Computed values

crystal & symmetry & case & functional & remark & result & observed \\
\hline
CsC & P$\bar{6}$2m, #189 & - & r²SCAN & - & computed smallest direct gap 3.348 eV & - \\
YAu$_2$Si$_2$ & I4/mmm, #139 & - & PET-OMat-S (machine-learned potential) & - & volume 19 Å³/atom & - \\
Pb$_2$Cd$_3$S$_3$Te$_2$ & R3m, #160 & - & GGA-PBEsol & doubtful: the gap is so narrow that the bands may be crossed or inverted & computed band gap 0.0 eV & - \\
Cd$_4$SnSb & P4/mmm, #123 & - & GGA-PBEsol & without LO-TO splitting & top optical phonon 125 cm-1 & - \\
Hf3Zr & Pmm2 & on the lattice of Sc3Zr & GGA-PBEsol & - & phonon-limited resistivity at 300 K 41 μΩ cm & - \\
HfZr$_2$Ti$_6$CN$_2$ & Cm, #8 & - & SCAN+rVV10 & - & volume 15 Å³/atom & - \\
HgCd$_3$O$_4$ & Pmmm, #47 & - & PET-OMat-S (machine-learned potential) & - & volume 14 Å³/atom & - \\
SrCoO$_6$I & P312, #149 & on the lattice of SrRhO6I & r²SCAN & doubtful: two programs disagree under PBEsol & computed band gap 1.9 eV & - \\
Ca3PbF8 & Pm-3m & - & GLLB-SC & - & computed smallest direct gap 8.821 eV & - \\
L-Mg$_2$NF & - & - & r²SCAN & - & energy of formation -2.0 eV/atom & - \\
In4P2NSb & Pmm2 & - & GGA-PBEsol & - & bulk modulus 66 GPa & - \\
Mg$_2$Zn$_3$S$_4$Se & I$\bar{4}$m2, #119 & - & HSE & without LO-TO splitting & top optical phonon 399 cm-1 & - \\
LaTi$_2$Ni & P4/mmm, #123 & - & BEEF-vdW & - & volume 19 Å³/atom & - \\
NbO & Pm$\bar{3}$m, #221 & +0.5% uniaxial strain along [111] & PET-OMat-S (machine-learned potential) & - & volume 13 Å³/atom & unstrained NbO (Pm-3m): volume = 12.44 Å³/atom (diffraction) \\
Ti$_2$VWN$_2$ & P4mm, #99 & on the lattice of Ti2TaWN2 & TM & - & density of states within about 0.2 eV of the Fermi level 0.724 states/eV per atom & - \\
Ta2MoAu & Fm-3m & - & r²SCAN & - & density of states within about 0.2 eV of the Fermi level 0.643 states/eV per atom; mean Fermi velocity 4.349 10⁵ m/s & - \\
AlB$_3$Sb$_3$As & Cm, #8 & - & r²SCAN & - & mean distance from As to its 4 nearest neighbours 2.223 Å; mean distance from Sb to its 4 nearest neighbours 2.374 Å & - \\
BaRh$_2$Sb$_2$ & I4/mmm, #139 & - & r2SCAN+D3(BJ)+SOC & - & volume 24 Å³/atom & - \\
CdCN$_2$ & I$\bar{4}$2d, #122 & - & r²SCAN & - & lowest optical phonon at the zone centre (negative if imaginary) 24.95 cm⁻¹ & - \\
Ga$_3$P$_2$Sb & Cm, #8 & - & LDA & - & computed band gap 0.0 eV & Ga3P2Sb (alloy, F-43m): band gap = 1.65 eV (film) \\
ScHf$_2$N & Cmmm, #65 & - & SOGGA11 & - & computed band gap 0.0 eV & - \\
Mn$_2$HgSeTe$_2$ & Cm, #8 & - & AM05 & not the ground state & net moment 1.7 μB/atom & - \\
Ba$_2$CaSnTe$_4$ & P2/m, #10 & - & GGA-PBEsol & doubtful & hole mass (harmonic mean over directions) 0.624 m_e & - \\
Ti2SnN & R3m & - & OFR2 & - & density of states within about 0.2 eV of the Fermi level 0.590 states/eV per atom; mean Fermi velocity 3.719 10⁵ m/s & - \\